DFT results

Compound	Space group	System	Method	Remark	Result	expt.
TiIr2Al	Fm-3m	-	r2SCAN+SOC	-	mean density of states in a window of roughly ±0.2 eV centred on EF 1.052 states/eV per atom	-
XeF2	I4/mmm	uniaxial strain ∥ [001]: +0.75%	r2SCAN+D3(BJ)	-	hole conductivity effective mass (directional harmonic mean) 1.519 m_e	-
La2Mn3ZnSi4	P-4m2	FM ordering	GGA-PBEsol	-	magnetic moment per atom 0.7 μB per atom	-
calcium ferrite-type CaAl2O4	Pnma	pressurized to 4 GPa	GGA-PBEsol	-	hole conductivity effective mass (directional harmonic mean) 1.281 m_e	-
Mg4Pd3In	P4/mmm	uniaxial strain ∥ [001]: -1.2%	optB88-vdW	-	mean density of states in a window of roughly ±0.2 eV centred on EF 0.326 states/eV per atom	-
Cr5Ge3C	P63/mcm	-2.4% uniaxial strain along [0001]	PET-OMat-S (machine-learned potential)	-	volume 12 Å^3/atom	-
ordered GaSb0.5As0.5	Cm	Cm site ordering, fraction of unlike pairs = 54%	r2SCAN meta-GGA	-	formation enthalpy -0.3 eV per atom	-
Cd2ZnS2Te	P3m1	under uniaxial strain of +1.5% in the [1-100] direction, other dimensions fixed	Stillinger-Weber (force field)	-	strain energy 2.084 meV/atom; longitudinal stress in uniaxial tension (+) or compression (−) 1.690 GPa	-
AgCu2BiSe4	I-42m	-	SevenNet-l3i5 (machine-learned potential)	-	bulk elastic modulus 53 GPa	-
ZrAg2Ga	Fm-3m	-	GGA-PBEsol	-	volume 17 Å^3/atom	-
Bi4SeSTe4	Pm	-	r2SCAN+D3(BJ)	-	volume 33 Å^3/atom	-
Hf2Zr2CrN5	Immm	FM ordering	HISS	-	calculated E_gap 0.0 eV	-
AsOF	P21	initial structure: P21	SevenNet-0+D3(BJ) (machine-learned potential)	-	bulk elastic modulus 13 GPa	-
Na2FeBr4	Cmmm	up-up-down spin configuration	HSEsol	-	calculated E_gap 3.5 eV	-
TaNbInGe	P-3m1	-	HSE06 hybrid DFT	doubtful: it relaxed to a cell whose proportions differ from the given one's by over 8%	bulk elastic modulus 122 GPa	-
Sc5Fe4Cu	P4/mmm	-	SevenNet-0 (machine-learned potential)	-	formation enthalpy -0.2 eV per atom	-
CdHg2ZnTe4	I-4	-1.6% equibiaxial strain in (001)	GGA-PBEsol	-	strain energy 2.534 meV/atom; average in-plane normal stress (+ tensile, − compressive) -0.752 GPa	-
La6Sn3O2	I4/mmm	-	MACE-MPA-0 (machine-learned potential)	-	volume 29 Å^3/atom	-
β-SrGeP2O8	-	+2.4% equibiaxial strain in (001)	r2SCAN meta-GGA	-	lattice constant a 8.040 angstrom; lattice constant b 5.211 angstrom; c 7.251 angstrom; theoretical density 3.836 g/cm3; mean nearest-neighbour (NN) spacing 1.649 angstrom; shortest P nearest-neighbour distance 1.503 angstrom	-
alpha-TeO2	P41212	+2% uniaxial strain along [001], other dimensions held	SevenNet-0 (machine-learned potential)	-	strain energy 0.937 meV/atom; longitudinal stress in uniaxial tension (+) or compression (−) 0.882 GPa	-
Ge2H8NO2P	P21/c	-	DFT-LDA	doubtful	hole conductivity effective mass (directional harmonic mean) 3.989 m_e	-
C7H7IN2Se	P-1	pressurized to 2 GPa	r2SCAN+D3(BJ)	-	volume 11 Å^3/atom	-
TaNb2MoS8	P-6m2	uniaxial strain ∥ [1-100]: +3%	r2SCAN+D3(BJ)	-	calculated E_gap 0.0 eV	-
Na2InGaS4	Amm2	-	LMBJ	-	calculated minimum direct energy gap 3.369 eV	-
L12 Ni3Fe	Pm-3m	-	r2SCAN-L	-	volume 11 Å^3/atom	volume = 11.14 Å³/atom (diffraction)
Li2WF6	P-31m	P-31m site ordering, fraction of unlike pairs = 33%	OFR2	doubtful: it includes the strain energy of another functional's geometry	energy measured from that of the P-31m ordering with an unlike-pair fraction of 67% 476.7 meV/atom	-
ZnS	P63mc	uniaxial strain ∥ [11-20]: +1.2%	r2SCAN meta-GGA	-	strain energy 0.815 meV/atom; longitudinal stress in uniaxial tension (+) or compression (−) 1.231 GPa	-
Fe2Pt3Pd2	C2/m	parallel spins	r2SCAN meta-GGA	-	volume 14 Å^3/atom	-
Os2As2TeSe	P-1	-	GGA-PBEsol	-	calculated E_gap 0.9 eV	-
Cu3Ga	Fm-3m	-	r2SCAN meta-GGA	-	elastic tensor component C44 101.2 GPa; Poisson's ratio (Voigt–Reuss–Hill average) 0.393	-
In3Al3As4Bi2	Cm	with the lattice vectors of In3Al3As4Sb2	rev-vdW-DF2	-	calculated E_gap 0.0 eV	-
TaNbNiAl	F-43m	-	rMS-RPBEl	-	formation enthalpy 0.0 eV per atom	-